Computed values

r2SCAN meta-GGA gives Al2BPAs2 (P3m1) (at 3 GPa) (remark: without LO-TO splitting) a highest zone-center phonon frequency of 671 cm⁻¹. r2SCAN meta-GGA gives Zr8LiPdAg2 (No. 139) (under +1.5% shear between [100] and [001]) (remark: without LO-TO splitting) a highest zone-center phonon frequency of 409 cm⁻¹. HSEsol gives TiRh7 (No. 225) (remark: without LO-TO splitting) a highest zone-center phonon frequency of 274 cm⁻¹. BEEF-vdW predicts that CaZnGa3 (No. 119) (remark: without LO-TO splitting) has a highest zone-center phonon frequency of 224 cm⁻¹. r2SCAN meta-GGA gives NbVAu2 (No. 123) (ε_biax = -0.75% in the (110) plane) (remark: without LO-TO splitting) a highest zone-center phonon frequency of 202 cm⁻¹. vdW-DF3-opt1 predicts that Bi3GaO (No. 221) (remark: without LO-TO splitting) has a highest zone-center phonon frequency of 144 cm⁻¹. r2SCAN meta-GGA predicts that Rh2Sn3Pb (No. 42) (remark: without LO-TO splitting) has a highest zone-center phonon frequency of 212 cm⁻¹. DFT (PBEsol) predicts that TaNbV2C2 (P3m1) (remark: without LO-TO splitting) has a highest zone-center phonon frequency of 667 cm⁻¹. DFT (PBEsol) predicts that VNb (Fd-3m) (remark: without LO-TO splitting) has a highest zone-center phonon frequency of 241 cm⁻¹. HSE06 hybrid DFT predicts that BaAgCl6 (R-3m) (remark: without LO-TO splitting) has a highest zone-center phonon frequency of 252 cm⁻¹. Stillinger-Weber (force field) predicts that CdHgZn2Se4 (No. 8) (ε_[100] = +1%, uniaxial) (remark: without LO-TO splitting) has a highest zone-center phonon frequency of 313 cm⁻¹. DFT-LDA predicts that mercury(II) selenide (HgSe) (No. 154) (ε_[1-100] = -2.25%, uniaxial) (remark: without LO-TO splitting) has a highest zone-center phonon frequency of 209 cm⁻¹. In experiments on unstrained HgSe (F-43m), the highest zone-centre phonon is 132 cm⁻¹ (far-infrared reflectivity). r2SCAN meta-GGA predicts that Pb4SSe2Te (No. 160) (ε_biax = +1.5% in the (11-20) plane) (remark: without LO-TO splitting) has a highest zone-center phonon frequency of 198 cm⁻¹. DFT (PBEsol) predicts that Cd2AgZn (P4mm) (remark: without LO-TO splitting) has a highest zone-center phonon frequency of 152 cm⁻¹. HSE06 hybrid DFT gives AuCuGa2O4 (P-6m2) (remark: without LO-TO splitting) a highest zone-center phonon frequency of 749 cm⁻¹. BEEF-vdW predicts that P2O2Se (I4/mmm) (remark: without LO-TO splitting) has a highest zone-center phonon frequency of 448 cm⁻¹. EAM (force field) predicts that Au3Ag2 (C2/m) (-1.2% biaxial strain in the (001) plane) (remark: without LO-TO splitting) has a highest zone-center phonon frequency of 157 cm⁻¹. r2SCAN meta-GGA predicts that SiGe (No. 187) (under +3.6% shear between [0001] and [11-20]) (remark: without LO-TO splitting) has a highest zone-center phonon frequency of 467 cm⁻¹. Experiment gives Si0.5Ge0.5 (diamond-type random alloy, Fd-3m) a highest zone-centre phonon of 490 cm⁻¹ (film, 300 K, Raman scattering). r2SCAN meta-GGA gives Sc2SiTe (No. 166) (ε_biax = +2% in the (10-10) plane) (remark: without LO-TO splitting) a highest zone-center phonon frequency of 312 cm⁻¹. SevenNet-0 (machine-learned potential) predicts that Sc9Hf2Zr (No. 71) (ε_[010] = -1.5%, uniaxial) (remark: without LO-TO splitting) has a highest zone-center phonon frequency of 160 cm⁻¹. r2SCAN meta-GGA predicts that OsAgO4 (No. 82) (remark: doubtful: it relaxed to a cell whose proportions differ from the given one's by over 8%; without LO-TO splitting) has a highest zone-center phonon frequency of 899 cm⁻¹. DFT (PBEsol) gives SrInP (No. 156) (remark: without LO-TO splitting) a highest zone-center phonon frequency of 244 cm⁻¹. DFT (PBEsol) gives YNiB2 (No. 38) (remark: without LO-TO splitting) a highest zone-center phonon frequency of 1010 cm⁻¹. DFT (PBEsol) predicts that Sn5Ge4Pb3 (No. 156) (remark: without LO-TO splitting) has a highest zone-center phonon frequency of 231 cm⁻¹.